When rocksalt magnesium telluride (+0.5% uniaxial deformation along [001]) is calculated with DFT-PBEsol, the onset of strong absorption (10 per μm) is 2.447 eV, the reflectance at 589 nm is 33.46 %, the refractive index at 589 nm is 3.744, the extinction coefficient at 589 nm is 0.009, the refractive index at 193 nm is 1.143 and the extinction coefficient at 193 nm is 2.705.
We ran PET-MAD-S 1.6 (machine-learned potential) on vanadium carbide (P6_3/mmc, hexagonal) (starting model isostructural with NiAs) and found that its volume is 9.1 Å³/atom. Measurements on VC (Fm-3m) find a volume of 9.14 Å³/atom (diffraction).
We ran Stillinger-Weber (force field) on Cd3Hg3SSe5 (Cm) and found that its shear modulus (Hill average) is 25.63 GPa, its Young's modulus (Hill average) is 66.37 GPa, its Poisson's ratio (Hill average) is 0.295, its longitudinal speed of sound in a polycrystal is 3.573 km/s, its transverse speed of sound in a polycrystal is 1.928 km/s and its elastic Debye temperature is 212.5 K.
We ran PET-MAD-S 1.6 (machine-learned potential) on chalcopyrite cadmium tin arsenide (I-42d, tetragonal) and found that its volume is 28.4 Å³/atom.
When niobium (Im-3m, cubic) (shear strain of +3.6% between the [110] and [001] directions) is calculated with MS1, the density of states within about 0.2 eV of the Fermi level is 1.516 states/eV per atom and the mean Fermi velocity is 5.620 10⁵ m/s.
We ran DFT-r2SCAN on SnCa6SiO2 (P4/mmm, tetragonal) (P4/mmm configuration, 33% heteroatomic pairs) and found that its energy relative to the Fm-3m order is -3.783 meV/atom.
We ran rSCAN on MoYN3 (Ama2, orthorhombic) and found that its volume is 14.6 Å³/atom.
We ran DFT-PBEsol on SnAg2CaTe4 (I-42m, tetragonal) and found that its calculated smallest direct gap is 0.536 eV.
We ran LMBJ on MnGe3SSe3 (Cm, monoclinic) (remark: not the ground state) and found that its hole mass (harmonic mean over directions) is 0.142 m_e and its largest spin moment on one atom is 4.187 μB.
When Ni3Co4Pt (Pmm2, orthorhombic) is calculated with DFT-PBEsol, the density of states within about 0.2 eV of the Fermi level is 1.125 states/eV per atom, the spin polarisation near the Fermi level is -69.39 % and the largest spin moment on one atom is 1.761 μB.
When manganese(III) sulfide (R-3c, rhombohedral) (pressurized to 4.5 GPa) is calculated with DFT-HSE06, the net moment is 0.00 μB/atom.
We ran PBEsol+SOC on PuNTe (P4/nmm, tetragonal) (+3% equibiaxial strain in (001)) and found that its density of states within about 0.2 eV of the Fermi level is 1.792 states/eV per atom, its largest spin moment on one atom is 3.520 μB and its largest orbital moment on one atom, in size is 1.446 μB.
When Y5SiSe4 (I4/m) is calculated with MACE-MPA-0 (machine-learned potential), the lowest optical phonon at the zone centre (negative if imaginary) is 75.02 cm⁻¹.
We ran r²SCAN+D4 on 36H-SiC (P3m1) (+4.5% uniaxial strain along [0001]) and found that its volume is 10.7 Å³/atom. In experiments on unstrained SiC (P3m1), the volume is 10.33 Å³/atom (diffraction).
When VTlAgF6 (F-43m, cubic) is calculated with LDA+U, the volume is 16.0 Å³/atom.
We ran HSE06+D3 on tin disulfide (P2_1/c, monoclinic) and found that its density is 3.447 g/cm³, its mean distance to the nearest neighbour is 2.399 Å, its lattice constant a is 6.359 Å, its lattice constant b is 8.812 Å, its lattice constant c is 6.399 Å and its β of the conventional cell is 100.8 °. Measurements on SnS2 (P-3m1) find a density of 4.6 g/cm³.